{"compound": "GaHfCo2", "space_group": "P4/mmm", "method": "DFT-r2SCAN", "formation energy [eV per atom]": -0.31}
{"compound": "L12 zirconium trialuminide", "space_group": "Pm-3m", "method": "DFT-r2SCAN", "formation energy [eV per atom]": -0.50, "experimental value": "ZrAl3 (D023 tetragonal (tI16), I4/mmm): formation enthalpy = -206.4 kJ/mol (298 K, solution calorimetry in liquid Al)"}